SrMnGe2O6 (C2/c): theory against experiment

Band gap. Calculations give 1.97 eV with r2SCAN+U, 2.95 eV with hybrid DFT (HSE06) and 1.89 eV with r2SCAN+U+rVV10. Measurements give 3.39 eV (powder, diffuse reflectance).